DFT results

lithium formate monohydrate (LiCH3O3), at 4 GPa
functional: r²SCAN+D3(BJ)
remark: doubtful
unit cell dimension a: 9.710 Å
experimental value: LiCH3O3 (Pna21): a = 9.974, b = 6.41, c = 4.833 Å (single crystal, 110 K, high-resolution single-crystal X-ray diffraction, on the paper's own axes)